First-principles data

1. orthorhombic SrSnO3 (Imma, No. 74), -4.5% biaxial strain in the (001) plane, other dimensions held: rigid-ion Morse (force field) E_strained − E_unstrained 66.50 meV per atom, average in-plane normal stress (+ tensile, − compressive) -19.67 GPa
2. rhombohedral ordered Mg0.5Cd0.5SnO3 (R3, No. 146), +3% uniaxial strain along [0001]: DFT (r2SCAN) directionally averaged hole effective mass (harmonic mean) 2.182 m₀, E_strained − E_unstrained 5.308 meV per atom, axial stress under uniaxial loading (tensile positive) 4.933 GPa
3. hexagonal MoSSe (P-6m2, No. 187), +0.8% biaxial strain in the (0001) plane: GW (G0W0 from LDA) (remark: doubtful) theoretical bandgap 0.7 eV [measured: MoSSe (P3m1): optical gap 1.68 eV (film, 1 layer, photoluminescence)]
4. orthorhombic CuSbF2Br2 (Pmn2_1, No. 31), on the lattice of CuSbF2Cl2: PBEsol0 theoretical minimum direct band gap 2.951 eV
5. monoclinic MgHfO3 (Cm, No. 8): SevenNet-l3i5 (machine-learned potential) K0 164 GPa
6. iron pyrite (FeS2): DFT (PBEsol) (remark: without LO-TO splitting) maximum zone-center phonon frequency (no LO-TO splitting) 441 cm⁻¹ [measured: highest zone-centre phonon 430 cm⁻¹ (pyrite, cubic, single crystal, 300 K, micro-Raman)]
7. monoclinic ordered Ge0.3Si0.7 (Cm, No. 8): DFT (LDA) (remark: doubtful) electron band mass 0.25 m₀
8. L10 NiMn (P4/mmm, No. 123): DFT (LDA) magnetic moment 2.1 μB per atom
9. InScN2 (P4/mmm): SevenNet-l3i5 (machine-learned potential) average volume per atom 12 Å^3/atom
10. tetragonal Na3CuO3 (P4_2/mnm, No. 136), +1.5% biaxial strain in the (110) plane, other dimensions held: DFT (LDA) (remark: doubtful) electron band mass 2.20 m₀
11. trigonal SnPb3 (P3m1, No. 156): DFT (PBE) mean carrier speed at the Fermi energy 4.335 10⁵ m/s
12. FeOCl-type TiNBr, +1.5% biaxial strain in the (001) plane: r2SCAN+rVV10 (remark: without LO-TO splitting) maximum zone-center phonon frequency (no LO-TO splitting) 628 cm⁻¹
13. hexagonal PtAg (P6_3/mmc, No. 194), on the lattice of CoAg: DFT (PBEsol) average nearest-neighbor distance 2.667 Å, mean bond length between the Pt site and its 12 nearest neighbours 2.689 Å
14. TiW4Ru5 (P4/mmm): DFT (r2SCAN) density 14.53 g/cm3, average nearest-neighbor distance 2.690 Å, unit-cell edge length a 2.871 Å, lattice constant c 17.87 Å, mean bond length between the W site and its 14 nearest neighbours 2.899 Å
15. InAl3P2As2 (Pm), +0.8% biaxial strain in the (001) plane: GFN1-xTB (tight binding) average volume per atom 23 Å^3/atom
16. CdSbInS4 (I-4): DFT (PBE) electron band mass 0.60 m₀
17. La2CrO4 (I4/mmm): DFT (PBEsol) density 7.203 g/cm3, average nearest-neighbor distance 2.081 Å, unit-cell edge length a 3.844 Å, lattice constant c 12.29 Å, mean bond length between the Cr site and its 4 nearest neighbours 1.922 Å
18. cubic Rb2InFeF6 (Fm-3m, No. 225): DFT (r2SCAN) maximum site-projected spin moment 4.240 μB
19. tetragonal Na3AsSe4 (P-42_1c, No. 114): DFT (PBEsol) electron band mass 0.48 m₀
20. monoclinic Na2In2S3 (C2/m, No. 12), +0.8% biaxial strain in the (010) plane: DFT (PBE) unit-cell edge length a 6.996 Å, lattice constant b 11.96 Å, lattice constant c 8.931 Å, density 3.419 g/cm3, average nearest-neighbor distance 2.688 Å, minimum distance from In to its nearest neighbors 2.539 Å
21. rhombohedral NaBe2BO3F2 (R32, No. 155): DFT (PBE) average volume per atom 11 Å^3/atom [measured: NaBe2BO3F2 (C2): volume 10.66 Å³/atom (diffraction)]
22. rhombohedral ordered Ba2Zn0.5Cd0.5Sn (R-3m, No. 166): SevenNet-0 (machine-learned potential) K0 20 GPa
23. rhombohedral ordered PbGe0.5Si0.5 (R3m, No. 160), on the lattice of Sn2GeSi: TPSS DOS within ~0.2 eV of EF 0.624 states/eV per atom, mean carrier speed at the Fermi energy 6.563 10⁵ m/s
24. orthorhombic CdZn5O6 (Pmm2, No. 25), +2.4% biaxial strain in the (001) plane, other dimensions held: DFT (PBE) average nearest-neighbor distance 2.052 Å, minimum distance from Zn to its nearest neighbors 2.023 Å, d_max from Zn to its first coordination shell 2.053 Å